Computed values

The neutral C interstitial in AlNi (space group R-3m) (32-atom cell) was studied in DFT-r2SCAN, where its mean density of states in a window of roughly ±0.4 eV centred on EF equals 0.438 states/eV per atom. Within DFT-HSE06, a lonsdaleite Ge(11-20) slab (12.0 Å film, hydrogen-capped) is found to have a computed direct gap Eg,dir of 1.640 eV. Within PBE+D4, BaS2 (space group C2/c) is found to have a computed energy band gap of 1.52 eV. In experiments on BaS2 (C2/c), the band gap is 2.72 eV (nanostructure, diffuse reflectance). Rb2CdCl4 (space group I4/mmm) was studied in MS2, where its E_f equals -1.70 eV atom⁻¹. a NiFeB(110) slab (space group Fmmm) (7.1 Å film) was studied in DFT (LDA) (remark: doubtful: it includes the strain energy of another functional's geometry), where its surface energy equals 3.08 J/m^2. Within DFT (LDA), a neutral Al vacancy (next to 2 As and 2 P) in GaAl3P3As (space group Cm) (under -1% of biaxial strain in the (001) plane (on the ordered crystal's own axes), 32-atom cell, from the pure elements) (remark: doubtful: it includes the strain energy of another functional's geometry) is found to have a formation enthalpy of 4.45 eV. Within DFT (LDA), a hexagonal Na3Sb(10-10) slab (space group P6_3/mmc) (13.9 Å film) (remark: doubtful: it includes the strain energy of another functional's geometry) is found to have a surface energy of 0.68 J/m^2. Within PET-OMat-S (machine-learned potential), scheelite-type MoBaO4 is found to have an atomic volume of 17.4 Å^3/atom. In the lab, it shows a volume of 16.67 Å³/atom (298 K, diffraction). A Sb substitutional on Te (next to 2 Cd, 1 Mg and 1 Zn) in ZnCd3Mg2Te6 (space group C222) (16.7% Sb) was studied in DFT-PBE, where its a equals 6.383 angstrom, its lattice constant b equals 20.15 angstrom, its length of lattice vector c equals 6.414 angstrom, its avg. dopant–NN distance (4 neighbors) equals 2.780 angstrom and its lattice volume change on a per-atom basis equals -0.230 %. A Cu substitutional on Ag (site 4 of 4) in SnAlAg6 (space group Pmm2) (1 in 24) was studied in DFT-PBE, where its substitution energy E_sub equals 0.19 eV. The (001) surface of Si (space group Ia-3) (6.7 Å film, hydrogen-capped) was studied in optB86b-vdW, where its EA equals 3.77 eV. Within DFT-PBEsol, a L10 CuNi(110) slab (13.8 Å film) (remark: doubtful: it includes the strain energy of another functional's geometry) is found to have a surface energy of 2.26 J/m^2. a MgO(001) slab (17.0 Å film) was studied in DFT-PBE, where its EA equals 1.62 eV. In experiments on MgO (Fm-3m), the electron affinity is 1 eV. an Al4PAsSb2(010) slab (space group Cm) (8.3 Å film) was studied in DFT-HSE06, where its IP equals 5.54 eV. A B substitutional on S in Bi2Pt3S2 (space group I2_13) (1 in 8) was studied in revPBE (remark: doubtful: it includes the strain energy of another functional's geometry), where its substitution energy E_sub equals 2.00 eV. Within PW91, a LaLi4Rb(11-20) slab (space group P6/mmm) (7.8 Å film) is found to have a computed energy band gap of 0.00 eV.